At the HSE06 level, CuAlSiSe4 in I-4 shows a computed Eg of 3.15 eV.

According to r2SCAN, K5 Na7 O6 in No. 5 has a formation enthalpy of -1.22 eV per atom.

When Ca1 Mn2 O4 (orthorhombic, Pbcm) is measured, the ordered moment is 3.6 μB (for Mn, 4.2 K). At the r2SCAN+U+rVV10 level, Ca1 Mn2 O4 in No. 63 shows a largest local moment of 3.30 Bohr magnetons, a magnetization of 0.00 T and a FM stabilisation energy against the most favourable competing order of -30 meV per magnetic atom.

According to r2SCAN, W2OsB2 in Pnnm has a formation enthalpy of -0.27 eV per atom.

According to r2SCAN, N2 V1 in No. 140 has a magnetic moment per atom of 0.00 Bohr magnetons per atom.

According to r2SCAN+U, F3 Mn1 O3 W1 in No. 1 has a formation enthalpy of -2.47 eV per atom.

According to HSE06, tetragonal PbTiO₃ in No. 99 has a computed Eg of 2.93 eV.

In the lab, Ba2 Fe1 O6 W1 (Fm-3m) shows a volume of 13.46 Å³/atom (diffraction). At the r2SCAN level, Ba2 Fe1 O6 W1 in No. 225 shows a V/N of 13.3 Å³/atom.

According to r2SCAN, K1 O6 Ta1 U1 in No. 67 has a computed direct band gap of 2.69 eV.

According to HSE06, Na1 O2 Sm1 in No. 141 has a density of 5.80 g cm⁻³ and a decomposition energy (negative if stable) of -102 meV per atom.

At the r2SCAN+U level, NiP2O5F2 in C2 shows a largest local moment of 1.73 Bohr magnetons, a magnetization of 0.00 T and a FM stabilisation energy against the most favourable competing order of -1 meV per magnetic atom.

According to r2SCAN, As1 Ba1 Bi1 Zn2 in No. 62 has a density of 6.93 g cm⁻³, a decomposition energy (negative if stable) of 3 meV per atom, an E_coh of 2.69 eV per atom and a Fermi-level density of states of 0.01 per eV per atom.

According to r2SCAN, Ba1 Pb1 in No. 63 has a density of 6.85 g cm⁻³, a decomposition energy (negative if stable) of -56 meV per atom, an E_coh of 3.22 eV per atom and a Fermi-level density of states of 0.28 per eV per atom.

At the PBEsol level, Cl3 Rb1 V1 in No. 194 shows an energy width W of the d bands nearest the Fermi level of 3.20 eV, a maximum hopping amplitude t_max of the frontier d bands of 0.638 eV and a frontier d-level spread of 1.25 eV.

At the PBE level, Cu3 Na1 O2 in No. 72 shows a density of 5.12 g cm⁻³, a decomposition energy (negative if stable) of 31 meV per atom and an E_coh of 3.65 eV per atom.

According to GW (G0W0@r2SCAN), KBaMgF5 in P4/nmm (start: r²SCAN) has a computed Eg of 10.11 eV.

At the r2SCAN+rVV10 level, Mg2 P2 Pb1 in No. 164 shows a density of 4.69 g cm⁻³, a decomposition energy (negative if stable) of 41 meV per atom and an E_coh of 3.29 eV per atom.

At the r2SCAN level, Ca1 H3 K1 in No. 62 shows a formation enthalpy of -0.49 eV per atom.

At the HSEsol level, Ba1 Cl1 Sb1 in No. 62 shows a formation enthalpy of -1.85 eV per atom.

At the vdW-DF3-opt2 level, CdI2-type PtO₂ shows a magnetic moment per atom of 0.00 Bohr magnetons per atom.

According to r2SCAN, C1 Li5 Se2 in No. 12 has a density of 2.61 g cm⁻³, a decomposition energy (negative if stable) of 9 meV per atom and an E_coh of 3.66 eV per atom.

At the r2SCAN+U level, Co2 O9 Rh1 Sr3 in No. 8 shows a formation enthalpy of -1.93 eV per atom.

In experiments on Ag2MoO4 (Fd-3m), the optical gap is 3.38 eV (the highest of five samples, the lowest being 3.30 eV, at an unstated temperature, by diffuse reflectance, on a powder). At the TASK level, β-Ag₂MoO₄ shows a computed Eg of 3.12 eV.

At the r2SCAN+U+rVV10 level, H1 Li1 O4 V2 in No. 11 shows a V/N of 8.9 Å³/atom.

According to r2SCAN fit to orders, Cu1 Mn3 S4 Tl1 in No. 67 (transition: Néel) has a Weiss constant from a fit to ordered spin states of -2475 K, a magnon bandwidth W from a fit to the energies of magnetic configurations of 160 meV and a magnon velocity from energy mapping of 56.6 km s⁻¹.

According to r2SCAN, Ti5ReMn2 in I4/mmm has a magnetic moment per atom of 0.11 Bohr magnetons per atom.

According to r2SCAN+U, Mn1 O3 Pb1 in No. 62 has a computed Eg of 0.00 eV.

According to r2SCAN+rVV10, LiHC₂O₄·H₂O in No. 1 has a formation enthalpy of -1.33 eV per atom.

At the PBEsol level, Fe1 Te1 V1 in No. 216 shows a formation enthalpy of -0.12 eV per atom.

According to r2SCAN+rVV10, Li1 O6 Rb1 Sb2 in No. 2 has a V/N of 13.8 Å³/atom.

At the PBE level, B4 Pt1 Ti3 in No. 187 (non-spin-polarized) shows a formation enthalpy of -0.94 eV per atom.

At the r2SCAN level, Ba1 Ga1 H1 Si1 in No. 194 shows a magnetic moment per atom of 0.00 Bohr magnetons per atom.